{"compound": "TiAg", "space_group": "Pmma", "system": "(010) plane strained biaxially by +2.4%", "method": "LDA+SOC", "magnetic moment [μB per atom]": 0.10}
{"compound": "Ba2TiMnSe6", "space_group": "P-3m1", "method": "PBEsol", "remark": "not the ground state", "magnetic moment [μB per atom]": 0.28}
{"compound": "CoPd", "space_group": "P4/mmm", "method": "LDA", "magnetic moment [μB per atom]": 1.10, "experiment": "CoPd (alloy, Fm-3m): saturation moment per atom 1.165 μB (magnetic induction)"}
{"compound": "NdTaSbO", "space_group": "P4/nmm", "method": "PBEsol+U", "magnetic moment [μB per atom]": 0.74}
{"compound": "YMn2O6", "space_group": "P-31m", "method": "BEEF-vdW", "magnetic moment [μB per atom]": 0.56}
{"compound": "Ca2Co3Zn", "space_group": "R-3m", "method": "HSE06", "magnetic moment [μB per atom]": 0.84}
{"compound": "CuCrO2", "space_group": "Cmcm", "system": "+3% uniaxial strain along [100], other dimensions held", "method": "PBEsol", "magnetic moment [μB per atom]": 0.00}
{"compound": "cobalt metasilicate", "space_group": "Pmma", "method": "r2SCAN+rVV10", "magnetic moment [μB per atom]": 0.60}
{"compound": "spinel MgV2O4", "space_group": "Fd-3m", "system": "[001] axis strained uniaxially by -0.8%", "method": "LDA", "remark": "not the ground state", "magnetic moment [μB per atom]": 0.55}
{"compound": "CsAuMnTe2", "space_group": "Cmme", "method": "r²SCAN", "remark": "not the ground state", "magnetic moment [μB per atom]": 1.00}
{"compound": "TmBi2O4Br", "space_group": "P4/mmm", "system": "(001) plane strained biaxially by +1.5%", "method": "HISS", "magnetic moment [μB per atom]": 0.25}
{"compound": "CoPt4Ni", "space_group": "P4/mmm", "system": "uniaxial ε_[100] = +2.25%, ε_⊥ = 0", "method": "PBEsol", "magnetic moment [μB per atom]": 0.68}
{"compound": "MgFeGa", "space_group": "I4mm", "method": "HISS", "remark": "not the ground state; doubtful: it relaxed to a cell whose proportions differ from the given one's by over 8%", "magnetic moment [μB per atom]": 0.92}
{"compound": "Ti4PdAg3", "space_group": "P4/mmm", "system": "keeping the Sc4PdAg3 lattice", "method": "r2SCAN+SOC", "magnetic moment [μB per atom]": 0.71}
{"compound": "Fr2MnI2Cl4", "space_group": "I4/mmm", "system": "+1% biaxial strain in (001), no Poisson relaxation", "method": "PBEsol", "magnetic moment [μB per atom]": 0.33}
{"compound": "FeBi2", "space_group": "Pnnm", "method": "r²SCAN", "magnetic moment [μB per atom]": 0.73}
{"compound": "ScRuCo2C", "space_group": "P4/mmm", "method": "MS0", "magnetic moment [μB per atom]": 0.35}
{"compound": "CrFe2Ir9", "space_group": "P-3m1", "method": "PBEsol+SOC", "magnetic moment [μB per atom]": 0.57}
{"compound": "FeNi4", "space_group": "I4/m", "method": "HISS", "remark": "doubtful: it relaxed to a cell whose proportions differ from the given one's by over 8%", "magnetic moment [μB per atom]": 1.28, "experiment": "Fe0.2Ni0.8 (alloy, Fm-3m): saturation moment per atom 1.06 μB (magnetization below 5 K)"}
{"compound": "YTiInAl", "space_group": "P4mm", "system": "keeping the YScInAl lattice", "method": "r2SCAN+D3(BJ)-ATM", "magnetic moment [μB per atom]": 0.26}
{"compound": "CaCrOSe", "space_group": "Pmn21", "system": "on the lattice of CaCrOS", "method": "r²SCAN", "magnetic moment [μB per atom]": 0.00}
{"compound": "TiAgSn", "space_group": "F-43m", "system": "keeping the ScAgSn lattice", "method": "HSE06", "magnetic moment [μB per atom]": 0.35}
{"compound": "MnFe2Al3", "space_group": "Cmmm", "system": "keeping the MnFe2Ga3 lattice", "method": "LDA", "magnetic moment [μB per atom]": 0.00}
{"compound": "1T-vanadium disulfide", "system": "under +3.38% shear between [11-20] and [0001]", "method": "HSE12", "magnetic moment [μB per atom]": 0.33}